Task: estimate the PBEsol result for wurtzite ZnS (B4-type starting model).
Answer: density 4.203 g/cm³, ⟨d<sub>NN</sub>⟩ 2.320 Å, lattice parameter a 3.784 Å, cell length c 6.210 Å and d<sub>min</sub>(Zn–any atom) 2.320 Å
As measured, ZnS (P63mc) has a density of 4.09 g/cm³ (wurtzite 2H, X-ray density) and a = 3.814, c = 6.258 Å (wurtzite, 298 K).

Q: What does PBE give for CsCl-type ZrRu?
A: The bulk elastic modulus is 183 GPa.

Task: estimate the PET-MAD-S 1.6 (machine-learned potential) result for Sn<sub>6</sub>GeSi<sub>9</sub> (space group R3m).
Answer: formation energy per atom 0.1 eV/atom

Q: What does PBEsol give for AgCrP<sub>2</sub>Se<sub>6</sub> (space group C2)?
A: The net magnetization is 0.3 μ_B/atom.

Task: estimate the LDA result for In3AlO6 (space group R3).
Answer: lattice parameter a 5.294 Å, cell length c 13.93 Å, density 6.889 g/cm³, ⟨d<sub>NN</sub>⟩ 1.979 Å, shortest O–X distance (X in the first shell) 1.902 Å and longest O–neighbour distance in the first coordination sphere 2.255 Å

Task: estimate the r2SCAN result for LaYH<sub>6</sub>O<sub>6</sub> (space group P-6) (biaxial ε<sub>∥</sub> = -2.4%, (0001) plane).
Answer: effective mass of electrons 0.59 m0

Task: estimate the PBEsol result for the indium aluminum nitride InAlN<sub>2</sub> (space group R3m) (pressure: 6 GPa) (remark: doubtful).
Answer: mean high-frequency relative permittivity 6.394

Q: What does PBE give for WGeO<sub>4</sub> (space group Pnna) (under biaxial strain of +1% in the (010) plane, other dimensions fixed)?
A: The energy difference ΔE with respect to the unstrained lattice is 1.025 meV per atom and the average in-plane stress (σ<sub>xx</sub> + σ<sub>yy</sub>)/2 (tensile > 0) is 1.573 GPa.

Q: What does HSE06@PBE give for Ba2CaMoO6 (space group Fm-3m) (-3% biaxial strain in the (001) plane)?
A: The theoretical minimum direct band gap is 4.006 eV.

Q: What does PBE+U give for the bismuth indium manganese oxide BiInMn<sub>2</sub>O<sub>6</sub> (space group R3)?
A: The lattice parameter a is 5.485 Å and the cell length c is 14.30 Å.

Q: What does r2SCAN give for BaSrHfZrO<sub>6</sub> (space group F-43m) (remark: doubtful)?
A: The m<sub>h</sub>* (harmonic average over directions) is 1.294 m0.

Q: What does r2SCAN give for the tantalum niobium phosphide TaNbP<sub>2</sub> (space group P3m1) (remark: doubtful)?
A: The density of states N(E) averaged over approximately E<sub>F</sub> ± 0.2 eV is 0.422 states/eV per atom.

Task: estimate the PBE result for Tm9Mn4C (space group Cmcm).
Answer: V/N 22 Å^3/atom

Task: estimate the PBE result for α-cristobalite SiO2 (space group P41212) (+1% uniaxial strain along [110]).
Answer: wavenumber of the lowest-lying optical phonon at the Brillouin zone centre (negative if imaginary) 16.93 1/cm, mean high-frequency relative permittivity 2.208 and isotropically averaged refractive index n(λ → ∞) 1.486
Experimentally, unstrained SiO2 (P43212) has an electronic permittivity of 2.211 (in the basal plane). Experimentally, unstrained SiO2 (low-cristobalite, P41212) has a refractive index of 1.487 (at 589 nm, 298 K, synthetic, mean index, white light, immersion).

Task: estimate the Tersoff (force field) result for β-SiC (uniaxial [001] strain of +2.4%, laterally clamped).
Answer: energy difference ΔE with respect to the unstrained lattice 7.678 meV per atom and longitudinal stress in uniaxial tension (+) or compression (−) 10.31 GPa

Q: What does rev-vdW-DF2 give for the lead magnesium sulfide PbMgS<sub>2</sub> (space group P-6m2)?
A: The V/N is 30 Å^3/atom.

Q: What does SevenNet-l3i5 (machine-learned potential) give for Co<sub>2</sub>AgAl<sub>2</sub> intermetallic (space group I4/mmm) (remark: doubtful: it relaxed to a cell whose proportions differ from the given one's by over 8%)?
A: The bulk elastic modulus is 149 GPa.

Task: estimate the PBE result for Ga<sub>3</sub>AlP<sub>2</sub>As<sub>2</sub> (space group Pmm2) (+1% uniaxial strain parallel to [001]).
Answer: energy difference ΔE with respect to the unstrained lattice 0.544 meV per atom and longitudinal stress in uniaxial tension (+) or compression (−) 0.843 GPa

Task: estimate the PBEsol result for the tantalum titanium oxide TaTiO<sub>4</sub> (space group Cmmm).
Answer: net magnetization 0.1 μ_B/atom

Q: What does PBEsol give for In<sub>2</sub>PAs (space group P-4m2)?
A: The wavenumber of the lowest-lying optical phonon at the Brillouin zone centre (negative if imaginary) is 58.48 1/cm.

Q: What does PBE give for the tin titanium nitride SnTi<sub>5</sub>N<sub>8</sub> (space group R-3m)?
A: The formation energy per atom is -1.0 eV/atom.

Q: What does PBEsol give for rock salt MgO (biaxial ε<sub>∥</sub> = +1%, (001) plane)?
A: The V/N is 9 Å^3/atom.
Experiment gives unstrained MgO (Fm-3m) a volume of 9.34 Å³/atom (diffraction).

Task: estimate the GFN1-xTB (tight binding) result for the gallium aluminum nitride Ga<sub>5</sub>AlN<sub>6</sub> (space group Cm) (pressure: 7.5 GPa).
Answer: V/N 12 Å^3/atom

Q: What does MACE-MPA-0 (machine-learned potential) give for Co4InGe3 (space group R3)?
A: The formation energy per atom is -0.1 eV/atom.